{"compound": "silver", "method": "GGA-PBE", "V/N [Å³/atom]": 17.8, "experiment": "volume = 16.87 Å³/atom (diffraction)"}